First-principles data

Cu3Mg2TaO6 (C2/m), (010) surface; DFT (r2SCAN); ionization potential (IP) 3.98 eV
zinc-blende GaP(110); r²SCAN+rVV10; ionization potential (IP) 5.55 eV [observed: ionisation energy = 5.95 eV ((110) face)]
N3WY(11-20) (R3c); DFT (r2SCAN); ionization potential (IP) 5.75 eV
CsDySb2Te5(001) (Pnma); DFT (r2SCAN) (remark: 4f levels left out); ionization potential (IP) 5.03 eV
Ni2CrWO8 (Pmmn), (101) surface; DFT (r2SCAN); ionization potential (IP) 7.20 eV
Ge5Mg2N8(100) (P21/m); DFT (r2SCAN); ionization potential (IP) 4.24 eV
O8SiSn6(10-10) (P63mc); DFT (r2SCAN); ionization potential (IP) 5.21 eV
Sb2Zn(100) (Pbca); DFT (r2SCAN); ionization potential (IP) 4.49 eV